Relaxed structures from a DFT study of B on O's site in GeO2 (P42/mnm)

They can include metastable forms and reference structures, such as a clean host or a free molecule. Learned potentials proposed many of the starting structures, and made any amorphous part.

A periodic cell (BGe32O63, charge +3), relaxed in r2SCAN with forces of up to 0.18 eV/Å left:
96
Lattice="0 8.8233 -5.7402 8.8233 0 -5.7402 -8.8233 0 -5.7402" pbc="T T T"
Ge -0.189 8.744 -16.972
O 1.275 5.8 -14.359
O 2.98 7.519 -14.383
O -1.37 7.448 -14.345
Ge -0.03 8.821 -14.344
O 0.821 3.581 -12.893
O -0.877 5.262 -12.901
Ge -2.198 6.595 -12.887
Ge 2.163 6.632 -12.901
O 5.244 7.938 -12.898
O -3.594 7.96 -12.873
O 0.836 7.965 -12.899
B -6.634 8.818 -12.175
O -1.383 3.062 -11.453
Ge -4.381 4.375 -11.472
Ge -0.043 4.41 -11.454
Ge 4.399 4.424 -11.468
O 5.721 5.741 -11.468
O -3.064 5.758 -11.454
O 1.313 5.753 -11.471
O 7.427 7.402 -11.45
O -1.363 7.483 -11.452
O 3.047 7.463 -11.477
O -5.917 7.719 -11.46
Ge 4.386 8.809 -11.463
O 0.836 3.474 -10.062
O -5.248 5.303 -10.063
Ge 2.183 6.612 -10.061
Ge -2.303 2.23 -10.011
Ge 2.259 2.219 -10.002
O 5.26 3.536 -10.034
O -3.58 3.572 -10.016
O -0.863 5.243 -10.018
O 3.523 5.236 -10.033
Ge -6.591 6.519 -10.005
Ge -2.163 6.595 -10.014
Ge 6.561 6.564 -10.014
O -3.546 7.914 -9.979
O 5.263 7.947 -10.038
O 0.861 7.991 -10.001
O -0.985 0.939 -9.948
Ge 4.412 0.007 -8.564
O 1.372 1.311 -8.633
O 5.786 1.321 -8.574
O 7.491 3.03 -8.568
O -5.735 3.082 -8.634
O -1.407 3.076 -8.584
O 3.061 3.07 -8.577
Ge -0.033 4.349 -8.599
Ge -4.396 4.44 -8.582
Ge 4.422 4.386 -8.605
Ge 8.769 4.413 -8.61
O 1.298 5.717 -8.642
O -3.055 5.756 -8.596
O 5.72 5.754 -8.573
O 3.087 7.387 -8.6
O -1.294 7.46 -8.551
Ge 4.404 8.757 -8.622
O -3.188 1.364 -8.538
O 3.532 0.844 -7.156
O -0.877 0.854 -7.165
Ge -2.207 2.209 -7.162
Ge 2.198 2.187 -7.157
Ge -6.646 2.399 -7.231
O 5.272 3.538 -7.168
O 0.864 3.553 -7.161
O -5.319 5.271 -7.184
O -0.855 5.257 -7.157
Ge 2.192 6.42 -7.248
Ge -2.228 6.588 -7.161
O -5.508 0.706 -7.102
Ge 6.618 2.176 -7.13
O -3.581 3.557 -7.149
O 3.564 5.252 -7.132
O 1.137 8.074 -7.143
O -7.327 1.124 -5.768
Ge -0.012 0.005 -5.722
O 5.712 1.342 -5.714
O -3.058 1.375 -5.725
O 1.324 1.351 -5.73
O -5.776 3.041 -5.745
O -1.355 3.047 -5.719
O 3.068 3.054 -5.727
Ge -0.043 4.377 -5.727
O 1.317 5.829 -5.722
Ge -4.216 0.01 -5.643
O 3.506 0.815 -4.269
O -5.195 0.888 -4.287
O -0.882 0.861 -4.284
Ge -2.201 2.224 -4.263
Ge 2.195 2.199 -4.315
O 0.868 3.586 -4.294
O -0.902 5.243 -4.299
Ge -0.028 0.051 -2.848
O 1.315 1.412 -2.843
O -0.819 0.797 -1.324

A periodic cell (BGe32O63, charge +2, atomic moments summing to 0.9 μB), relaxed in r2SCAN with forces of up to 0.24 eV/Å left:
96
Lattice="0 8.8233 -5.7402 8.8233 0 -5.7402 -8.8233 0 -5.7402" pbc="T T T"
Ge -0.205 8.716 -16.964
O 2.997 7.508 -14.369
Ge 0.028 8.756 -14.362
O 1.286 5.785 -14.345
O -1.416 7.428 -14.324
O 0.819 3.588 -12.896
O -0.881 5.26 -12.894
Ge -2.212 6.588 -12.881
Ge 2.17 6.627 -12.888
O 5.236 7.941 -12.901
O -3.599 7.955 -12.865
O 0.855 7.945 -12.835
O -1.384 3.064 -11.457
Ge -4.389 4.379 -11.469
Ge -0.043 4.409 -11.451
Ge 4.402 4.415 -11.468
O 1.322 5.737 -11.461
O 5.709 5.726 -11.465
O 3.062 7.456 -11.469
O -5.925 7.742 -11.461
Ge 4.385 8.812 -11.461
O -3.072 5.752 -11.445
O 7.361 7.396 -11.448
O -1.368 7.477 -11.448
O 0.836 3.481 -10.062
O -5.261 5.311 -10.059
Ge 2.19 6.608 -10.059
Ge -2.293 2.218 -10.013
Ge 2.26 2.224 -10.007
O 5.267 3.526 -10.036
O -3.58 3.569 -10.015
O -0.866 5.243 -10.013
O 3.525 5.231 -10.034
Ge -6.612 6.543 -9.999
Ge -2.164 6.601 -10.012
Ge 6.54 6.559 -10.003
O -3.548 7.922 -9.982
O 5.254 7.949 -10.035
O 0.865 7.985 -9.995
O -1.008 0.929 -9.945
Ge 4.406 0.01 -8.564
O 5.776 1.324 -8.578
O 1.387 1.354 -8.621
O 7.486 3.043 -8.571
O -5.74 3.091 -8.633
O -1.403 3.076 -8.586
O 3.071 3.082 -8.58
Ge -0.033 4.349 -8.596
Ge -4.398 4.437 -8.58
Ge 4.422 4.379 -8.606
Ge 8.767 4.42 -8.611
O 1.303 5.71 -8.64
O 5.705 5.733 -8.566
O -3.062 5.754 -8.601
O 3.116 7.369 -8.614
Ge 4.405 8.759 -8.618
O -3.185 1.361 -8.538
O -1.302 7.458 -8.547
Ge 2.194 6.435 -7.252
O -0.857 0.833 -7.178
O 3.532 0.849 -7.152
Ge -2.189 2.189 -7.168
Ge 2.199 2.198 -7.159
Ge -6.646 2.405 -7.223
O -3.57 3.548 -7.153
O 5.269 3.536 -7.16
O 0.862 3.564 -7.155
O -5.312 5.27 -7.182
O -0.865 5.259 -7.157
Ge -2.246 6.584 -7.159
O 1.186 8.079 -7.226
O -5.492 0.711 -7.123
Ge 6.621 2.172 -7.137
O 3.557 5.253 -7.13
B -6.641 0.013 -6.458
O -7.291 1.176 -5.814
Ge -0.008 0.001 -5.715
O 5.707 1.346 -5.72
O -3.05 1.367 -5.726
O 1.326 1.361 -5.729
O -1.352 3.044 -5.723
O -5.764 3.062 -5.743
O 3.066 3.062 -5.723
Ge -0.045 4.386 -5.726
O 1.32 5.833 -5.726
Ge -4.228 0.013 -5.646
O 3.51 0.823 -4.268
O -5.195 0.894 -4.284
O -0.88 0.86 -4.282
Ge -2.198 2.222 -4.263
Ge 2.191 2.203 -4.315
O 0.864 3.592 -4.296
O -0.905 5.252 -4.299
O 1.312 1.432 -2.852
Ge -0.018 0.05 -2.845
O -0.833 0.802 -1.343

A periodic cell (BGe78O155, charge +3), relaxed in r2SCAN:
234
Lattice="0 13.235 2.8701 -13.235 0 2.8701 8.8233 4.4117 11.4803" pbc="T T T"
O -5.283 0.863 1.428
Ge -2.277 2.278 1.443
O -0.853 5.273 1.442
O -0.947 0.974 1.496
O -11.706 1.145 2.807
O 1.396 1.318 2.815
O -7.448 1.402 2.853
O -3.106 1.384 2.878
O -5.751 3.083 2.867
O -1.377 3.107 2.874
Ge -4.418 4.434 2.873
Ge 0.005 4.397 2.865
O -3.067 5.756 2.864
O -1.354 7.457 2.86
Ge -0.039 8.786 2.866
O -1.405 11.823 2.876
Ge -0.179 13.151 3.1
O -9.593 0.9 4.291
Ge -10.952 2.244 4.327
Ge -6.578 2.247 4.324
Ge -2.217 2.222 4.301
Ge 2.212 2.206 4.308
O -12.376 3.502 4.263
O 0.863 3.538 4.287
O -7.959 3.556 4.3
O -3.561 3.567 4.306
O -9.673 5.265 4.299
O -5.267 5.276 4.313
O -0.84 5.275 4.298
Ge -11.019 6.613 4.299
Ge -6.594 6.61 4.306
Ge -2.202 6.598 4.302
Ge 2.216 6.607 4.297
O -3.545 7.95 4.301
O -7.945 7.955 4.285
O 0.88 7.989 4.288
O -9.643 9.663 4.327
O -5.258 9.664 4.307
O -0.867 9.672 4.291
Ge -6.582 10.994 4.302
Ge -2.264 10.981 4.316
O -3.565 12.375 4.305
O -7.456 1.357 5.736
O -1.344 3.067 5.731
O 3.074 3.065 5.736
Ge -8.796 4.43 5.746
Ge -4.395 4.418 5.749
Ge 0.005 4.409 5.73
O -11.878 5.75 5.726
O -7.466 5.769 5.742
O -3.056 5.755 5.74
O 1.354 5.764 5.73
O -10.157 7.477 5.735
O -5.757 7.473 5.746
O -1.343 7.466 5.73
O 3.069 7.492 5.723
Ge -8.763 8.764 5.736
Ge -4.401 8.79 5.74
Ge -0.023 8.806 5.73
O -11.895 10.249 5.739
O -7.469 10.164 5.736
O 1.3 10.225 5.705
O -5.775 11.896 5.737
O -1.343 11.873 5.705
O -10.308 12.14 5.741
Ge -4.412 13.249 5.74
Ge -0.028 13.26 5.725
O -10.15 3.08 5.752
O -5.744 3.08 5.757
O -3.073 10.154 5.753
Ge -8.604 13.267 5.803
O -9.636 9.7 7.134
O 3.541 9.701 7.141
O 0.854 12.392 7.149
Ge -6.604 2.21 7.186
Ge -2.204 2.206 7.159
O -7.947 3.56 7.178
O -3.541 3.556 7.183
O 0.866 3.555 7.162
O 5.293 3.56 7.186
O -9.668 5.274 7.175
O -5.253 5.27 7.187
O -0.854 5.269 7.166
O 3.563 5.276 7.174
Ge -6.593 6.601 7.189
Ge -2.195 6.611 7.169
Ge 2.211 6.622 7.163
O -7.948 7.957 7.187
O -3.541 7.95 7.178
O 0.873 7.986 7.155
O -5.254 9.661 7.171
O -0.859 9.682 7.162
Ge -10.97 10.923 7.193
Ge -6.572 10.989 7.178
Ge -2.202 11.034 7.175
Ge 2.193 11.054 7.169
O -7.955 12.333 7.205
O -3.552 12.381 7.164
O -5.287 14.092 7.174
O -0.856 14.109 7.156
O -10.232 11.942 8.548
O -5.735 3.066 8.623
O -1.338 3.064 8.598
O 3.073 3.06 8.603
Ge -8.812 4.41 8.614
Ge -4.394 4.408 8.621
Ge 0.004 4.411 8.59
Ge 4.408 4.413 8.61
O 5.783 5.745 8.627
O -7.467 5.761 8.619
O -3.054 5.755 8.611
O 1.334 5.767 8.601
O -5.75 7.476 8.621
O -1.328 7.466 8.603
O 3.058 7.479 8.599
Ge -8.8 8.81 8.62
Ge -4.393 8.814 8.61
Ge 0.006 8.832 8.597
Ge 4.397 8.832 8.602
O -7.473 10.164 8.603
O -3.06 10.172 8.605
O 1.345 10.187 8.591
O -5.752 11.881 8.606
O -1.345 11.894 8.599
O 3.064 11.905 8.589
Ge -4.407 13.237 8.607
Ge -0.007 13.246 8.598
Ge 4.421 13.248 8.611
Ge -8.802 13.262 8.626
O -3.067 14.587 8.601
O 1.351 14.582 8.598
O 0.882 3.545 10.019
O 3.531 5.265 10.046
Ge -2.197 6.617 10.021
Ge 2.189 6.614 10.032
O 0.868 7.977 10.034
O 5.259 7.972 10.035
O -5.277 9.679 10.031
O -0.851 9.688 10.034
O 3.542 9.697 10.026
Ge -6.618 11.032 10.039
Ge -2.204 11.032 10.039
Ge 2.205 11.051 10.026
O -7.979 12.371 10.034
O -3.55 12.378 10.041
O 0.856 12.383 10.028
O 5.271 12.38 10.038
O -9.678 14.1 10.038
O -5.268 14.094 10.042
O -0.861 14.096 10.035
O 3.558 14.098 10.038
Ge 2.209 15.442 10.038
O -3.524 3.585 10.085
O -0.869 5.237 10.062
O -5.264 5.278 10.054
Ge -6.618 6.622 10.054
Ge 6.609 6.622 10.058
O -7.965 7.965 10.056
O -3.539 7.972 10.054
Ge 0.034 4.349 11.438
O -1.294 7.482 11.449
Ge 4.401 4.414 11.477
Ge -4.426 4.47 11.491
O -3.067 5.823 11.498
O 1.292 5.766 11.509
O 5.746 5.766 11.479
O -5.738 7.455 11.496
O 3.056 7.48 11.454
O 7.457 7.5 11.475
Ge 4.398 8.847 11.457
Ge -4.438 8.852 11.462
Ge 0.037 8.864 11.464
O -7.486 10.174 11.466
O -3.062 10.163 11.478
O 1.358 10.19 11.468
O 5.757 10.169 11.468
O -5.765 11.889 11.471
O -1.344 11.884 11.475
O 3.068 11.895 11.464
Ge -4.413 13.233 11.473
Ge 0.001 13.236 11.463
Ge 4.407 13.233 11.469
O -7.467 14.591 11.482
O -3.07 14.591 11.472
O 1.349 14.58 11.471
O 5.768 14.584 11.467
Ge 2.238 6.656 12.893
Ge -2.22 6.826 12.852
O -3.591 7.991 12.93
O 0.866 7.977 12.909
O 5.233 7.993 12.902
O -5.278 9.696 12.905
O -0.862 9.673 12.91
O 3.546 9.69 12.904
Ge -6.632 11.033 12.9
Ge -2.208 11.036 12.907
Ge 2.223 11.04 12.901
Ge 6.598 11.022 12.907
O -3.559 12.371 12.91
O 0.872 12.375 12.895
O 5.27 12.373 12.901
O -5.274 14.088 12.914
O -0.861 14.079 12.908
O 3.558 14.086 12.91
O 7.973 14.095 12.917
Ge -2.199 15.442 12.877
Ge 2.224 15.424 12.901
Ge 6.58 15.415 12.903
Ge -6.597 15.453 12.919
O 5.265 16.787 12.917
O -1.061 5.123 12.966
O -5.209 5.22 13.011
B -2.2 4.419 13.632
O -1.332 7.473 14.329
Ge 0.039 8.862 14.345
O -3.064 10.174 14.349
O 1.363 10.185 14.343
O -5.765 11.872 14.35
O -1.341 11.893 14.348
O 3.071 11.885 14.346
Ge -4.445 13.201 14.339
Ge 0.029 13.213 14.32
Ge 4.41 13.211 14.344
O -3.098 14.568 14.306
O 1.342 14.588 14.35
O 5.735 14.556 14.344
O -1.29 16.217 14.341
Ge -4.445 8.857 14.358
O -5.698 16.294 14.395
O 3.052 16.298 14.352
Ge -2.19 15.252 15.696
O -3.528 12.407 15.787
O 0.838 16.785 15.803
O -3.242 16.904 15.787

A periodic cell (BGe32O63, charge +3), relaxed in HSE06 with forces of up to 0.18 eV/Å left:
96
Lattice="0 8.8233 -5.7402 8.8233 0 -5.7402 -8.8233 0 -5.7402" pbc="T T T"
Ge -0.208 8.739 -16.954
O 1.286 5.801 -14.371
O 2.977 7.505 -14.395
O -1.383 7.446 -14.341
O 0.819 3.582 -12.897
O -0.868 5.259 -12.902
Ge -2.196 6.589 -12.887
Ge 2.16 6.637 -12.907
O 5.235 7.946 -12.902
O -3.597 7.97 -12.866
O 0.828 7.972 -12.904
B -6.632 8.819 -12.171
O -1.388 3.062 -11.458
Ge -0.039 4.409 -11.453
Ge 4.4 4.43 -11.469
O 5.724 5.743 -11.469
O -3.058 5.756 -11.456
O 1.319 5.76 -11.475
O -1.362 7.472 -11.452
O 3.038 7.463 -11.482
Ge 4.383 8.811 -11.465
O 7.405 7.404 -11.45
O -5.917 7.726 -11.446
O 0.833 3.48 -10.061
O -5.232 5.288 -10.061
Ge 2.185 6.612 -10.065
Ge -2.309 2.235 -10.012
Ge 2.261 2.218 -10.004
O 5.257 3.537 -10.034
O -3.584 3.572 -10.016
O -0.858 5.238 -10.018
O 3.53 5.232 -10.037
Ge -6.557 6.484 -10.007
Ge -2.16 6.595 -10.016
Ge 6.555 6.563 -10.012
O -3.541 7.929 -9.987
O 5.253 7.949 -10.037
O 0.855 7.992 -10
O -1.009 0.947 -9.946
Ge -0.046 0.011 -8.598
Ge 4.414 0.011 -8.566
O 1.371 1.322 -8.636
O 5.791 1.331 -8.57
O 7.482 3.035 -8.568
O -5.747 3.083 -8.625
O -1.414 3.075 -8.579
O 3.057 3.066 -8.581
Ge -0.033 4.348 -8.595
Ge -4.39 4.434 -8.573
Ge 4.422 4.385 -8.611
Ge 8.765 4.415 -8.616
O 1.311 5.717 -8.636
O -3.051 5.757 -8.597
O 5.725 5.751 -8.574
O 3.092 7.376 -8.608
O -1.299 7.456 -8.551
Ge 4.406 8.753 -8.621
O -3.184 1.366 -8.535
Ge 2.199 6.422 -7.251
O 3.533 0.839 -7.159
O -0.874 0.853 -7.159
Ge -2.213 2.209 -7.162
Ge 2.197 2.187 -7.159
Ge -6.655 2.403 -7.229
O 5.263 3.544 -7.17
O 0.853 3.552 -7.16
O -5.309 5.273 -7.187
O -0.851 5.256 -7.152
Ge -2.233 6.59 -7.164
O 1.156 8.069 -7.153
O -5.512 0.702 -7.101
Ge 6.617 2.178 -7.128
O -3.584 3.561 -7.145
O 3.563 5.251 -7.135
O -7.32 1.127 -5.774
Ge -0.008 0.002 -5.716
O 5.713 1.348 -5.717
O -3.055 1.373 -5.722
O 1.333 1.353 -5.729
O -5.789 3.043 -5.748
O -1.366 3.045 -5.718
O 3.061 3.049 -5.726
Ge -0.049 4.372 -5.728
Ge 4.445 4.369 -5.738
O 1.346 5.829 -5.718
Ge -4.214 0.019 -5.641
O 3.517 0.814 -4.268
O -5.186 0.888 -4.281
O -0.873 0.858 -4.278
Ge -2.199 2.224 -4.259
Ge 2.194 2.196 -4.313
O 0.855 3.586 -4.298
O -0.895 5.247 -4.301
Ge -0.022 0.049 -2.843
O 1.317 1.421 -2.845
O -0.814 0.784 -1.321

A periodic cell (BGe32O63, charge +3), relaxed in DD-RSH-CAM with forces of up to 0.26 eV/Å left:
96
Lattice="0 8.8233 -5.7402 8.8233 0 -5.7402 -8.8233 0 -5.7402" pbc="T T T"
Ge -0.233 8.751 -16.954
O 1.299 5.795 -14.37
O 2.979 7.491 -14.395
O -1.393 7.445 -14.338
O 0.815 3.581 -12.896
O -0.862 5.258 -12.904
Ge -2.194 6.588 -12.885
Ge 2.161 6.637 -12.907
O 5.232 7.949 -12.903
O -3.601 7.976 -12.868
O 0.824 7.975 -12.905
B -6.629 8.821 -12.172
O -1.392 3.058 -11.461
Ge -0.039 4.408 -11.454
Ge 4.4 4.431 -11.467
O 5.728 5.74 -11.469
O -3.054 5.757 -11.457
O 1.323 5.761 -11.476
O -1.362 7.466 -11.451
O 3.034 7.462 -11.483
Ge -0.006 8.822 -11.454
Ge 4.382 8.813 -11.466
O 7.388 7.408 -11.448
O -5.918 7.733 -11.446
O 0.829 3.486 -10.062
O -5.22 5.278 -10.061
Ge 2.188 6.609 -10.067
Ge -2.311 2.237 -10.009
Ge 2.262 2.219 -10.003
O 5.253 3.539 -10.032
O -3.587 3.571 -10.016
O -0.855 5.235 -10.017
O 3.536 5.229 -10.038
Ge -6.542 6.468 -10.007
Ge -2.159 6.596 -10.017
Ge 6.551 6.561 -10.012
O -3.542 7.935 -9.986
O 0.852 7.991 -10.001
O 5.249 7.95 -10.039
O -1.019 0.949 -9.939
Ge -0.062 0.025 -8.583
Ge 4.415 0.012 -8.566
O 1.368 1.331 -8.634
O 5.793 1.336 -8.569
O 7.477 3.037 -8.569
O -5.753 3.081 -8.626
O -1.419 3.075 -8.575
O 3.054 3.063 -8.58
Ge -4.388 4.428 -8.57
Ge -0.033 4.35 -8.594
Ge 4.421 4.385 -8.611
Ge 8.766 4.415 -8.616
O 1.316 5.719 -8.638
O 5.731 5.75 -8.574
O -3.047 5.759 -8.597
O 3.094 7.372 -8.616
Ge 4.407 8.751 -8.623
O -3.182 1.369 -8.531
O -1.304 7.452 -8.55
Ge 2.202 6.428 -7.256
O 3.534 0.836 -7.161
O -0.876 0.855 -7.15
Ge -2.218 2.211 -7.16
Ge 2.195 2.188 -7.158
Ge -6.658 2.398 -7.227
O 5.258 3.547 -7.169
O 0.846 3.554 -7.158
O -5.299 5.268 -7.186
Ge -2.235 6.59 -7.162
O 1.174 8.074 -7.163
O -5.51 0.695 -7.102
Ge 6.612 2.183 -7.131
O -3.588 3.562 -7.143
O -0.845 5.256 -7.148
O 3.566 5.25 -7.138
O -7.311 1.13 -5.783
O -3.053 1.374 -5.719
O 1.337 1.353 -5.729
O 5.718 1.353 -5.72
O -5.794 3.041 -5.747
O -1.375 3.043 -5.716
O 3.057 3.049 -5.727
Ge -0.052 4.367 -5.728
Ge 4.446 4.368 -5.742
O 1.365 5.83 -5.719
Ge -4.219 0.019 -5.641
O 3.524 0.815 -4.269
O -5.185 0.886 -4.276
O -0.868 0.855 -4.278
Ge -2.2 2.224 -4.257
Ge 2.194 2.195 -4.315
O 0.846 3.586 -4.299
O -0.888 5.25 -4.3
O 1.322 1.422 -2.851
Ge -0.016 0.046 -2.847
O -0.808 0.778 -1.324

A periodic cell (BGe32O63, charge +2, atomic moments summing to 0.8 μB), relaxed in r2SCAN with forces of up to 0.15 eV/Å left:
96
Lattice="0 8.8233 -5.7402 8.8233 0 -5.7402 -8.8233 0 -5.7402" pbc="T T T"
O 1.304 5.795 -14.362
O 2.988 7.524 -14.391
O -1.388 7.446 -14.343
Ge -4.392 8.807 -14.347
Ge 0.04 8.789 -14.303
O 0.882 3.548 -12.911
O -0.84 5.266 -12.911
Ge -2.193 6.603 -12.887
Ge 2.204 6.626 -12.902
O -3.6 7.92 -12.866
O 5.254 7.934 -12.925
O 0.874 7.945 -12.839
B -7.27 8.626 -11.748
O -1.354 3.064 -11.475
O 3.08 3.1 -11.486
Ge 0.009 4.405 -11.481
O -3.029 5.729 -11.463
O 1.369 5.739 -11.476
O -1.346 7.492 -11.464
O 3.085 7.468 -11.485
Ge 4.412 8.815 -11.475
O 7.368 7.378 -11.448
O -6.098 7.772 -11.395
Ge 8.459 8.759 -11.268
O 0.853 3.492 -10.067
O -5.201 5.294 -10.074
Ge 2.226 6.62 -10.065
O -3.601 7.924 -10.059
Ge -2.255 2.247 -10.024
Ge 2.272 2.252 -10.029
O 5.286 3.534 -10.043
O -3.557 3.56 -10.034
O -0.831 5.263 -10.04
O 3.562 5.256 -10.041
Ge -6.545 6.473 -10.004
Ge 6.542 6.537 -9.998
Ge -2.165 6.622 -10.042
O 0.883 7.973 -10.014
O 5.279 7.953 -10.039
O -0.932 0.951 -9.934
O -5.727 3.109 -8.659
O 1.407 1.344 -8.636
O -3.073 1.355 -8.582
O -1.366 3.098 -8.597
O 3.074 3.101 -8.587
Ge -4.371 4.414 -8.588
Ge -0.003 4.383 -8.611
Ge 4.429 4.391 -8.619
O -3.046 5.748 -8.633
O 1.349 5.72 -8.646
O 5.737 5.722 -8.562
O 3.14 7.401 -8.623
O -1.315 7.477 -8.575
Ge 2.229 6.49 -7.259
O 1.139 8.049 -7.29
O -5.222 0.878 -7.188
O -0.822 0.854 -7.165
O 3.568 0.856 -7.176
Ge -2.167 2.206 -7.176
Ge 2.221 2.203 -7.17
Ge 6.627 2.188 -7.159
Ge -6.534 2.292 -7.232
O -3.547 3.544 -7.164
O 5.277 3.528 -7.182
O 0.878 3.567 -7.17
O -5.27 5.287 -7.202
O -0.839 5.286 -7.169
Ge -2.242 6.572 -7.191
O 3.587 5.281 -7.13
O -7.236 1.243 -5.838
Ge 4.465 4.374 -5.75
Ge 0.016 0.005 -5.705
Ge -4.309 0.099 -5.733
O 5.773 1.325 -5.73
O -2.993 1.356 -5.731
O 1.357 1.356 -5.742
O -1.328 3.061 -5.733
O 3.084 3.073 -5.743
Ge -4.408 4.415 -5.739
Ge -0.018 4.397 -5.736
O -3.088 5.722 -5.741
O 1.332 5.826 -5.729
O 3.559 0.849 -4.296
O -5.191 0.93 -4.298
O -0.84 0.871 -4.283
Ge -2.179 2.222 -4.283
Ge 2.219 2.204 -4.326
O 0.889 3.588 -4.309
O -0.874 5.254 -4.296
Ge -4.397 0.008 -2.866
Ge 0.021 0.039 -2.86
O -3.022 1.32 -2.86
O 1.362 1.4 -2.87
Ge -0.012 4.391 -2.865
O -1.319 3.039 -2.843
O -0.837 0.812 -1.371
